Simulation summary

BeCd4SeS4 in No. 1 / PET-OMAD-S+D3(BJ) (machine-learned potential) / shear modulus (Hill average) 21.60 GPa / Young's modulus (Hill average) 58.61 GPa / highest zone-centre vibration of the computed cell 535.0 cm⁻¹ / energy of mixing from BeCd4Se5 and BeCd4S5 in the I-4 structure 2.022 meV/atom / Poisson's ratio (Hill average) 0.356 / longitudinal speed of sound in a polycrystal 4.393 km/s
HfSn4S9Se, neutral S-site vacancy (site 9 of 9) in a sheet, 30-site supercell / N12-SX (remark: doubtful) / electron affinity 4.88 eV
Ta6VRu in No. 139, substitutional W on the vanadium site, substitution level 1/4 / r²SCAN+rVV10 / substitution energy -0.21 eV
Rb2CN2 (rubidium cyanamide) in No. 12 / M06-2X / computed widest gap near the Fermi level 6.072 eV / computed gap between filled and empty levels 6.072 eV
Mo2VSe5Te in No. 8 / OFR2 (remark: doubtful: it includes the strain energy of another functional's geometry) / formation energy -0.66 eV per atom
La3IrAu in No. 63 / DFT (LDA) / density of states within about 0.4 eV of the Fermi level 0.959 states/eV per atom
Ni2Zn3Sn2 in P63/mmc, neutral Zn vacancy (9-fold site), 42-atom cell, from the pure elements / DFT-PBEsol / formation energy 1.15 eV
La2ScPd4Si3 in No. 21, substitutional Ga on the Si site (5-fold site), substitution level 1/9 / SCAN+rVV10 (remark: doubtful: it includes the strain energy of another functional's geometry) / substitution energy 0.22 eV
ZrTi6Sb6 in No. 191, substitutional Mg on the Ti site, substitution level 1/12 / hybrid DFT (HSE06) / substitution energy 1.48 eV
IrCo4Pt in P-3m1, (10-10) surface, 6.8 Å film / DFT (r2SCAN) / computed band gap 0.00 eV
Ba2PtInO6 in No. 225, neutral Ba-site vacancy, 30-site supercell / DFT (r2SCAN) / density of states within about 0.4 eV of the Fermi level 0.667 states/eV per atom
Cr3Si-type Nb3Pt, substitutional W on the Pt site, substitution level 1/8 / PET-OMat-S (machine-learned potential) / substitution energy 1.75 eV
YPdAl in No. 62 / r²SCAN+D3(BJ)-ATM / computed band gap 0.00 eV
Sc8Te in P-62m, (10-10) surface, 14.5 Å film / DFT (r2SCAN) / surface energy 1.40 J/m²
GaF3 (gallium trifluoride) in No. 167, (10-10) facet, film 5.8 angstroms in thickness / SevenNet-0 (machine-learned potential) / surface energy 0.51 J/m²
M'-YTaO4 in P2/c / sX-LDA / computed widest gap near the Fermi level 5.355 eV / computed gap between filled and empty levels 5.355 eV [observed: band gap = 5.1 eV (powder, absorption edge and luminescence excitation)]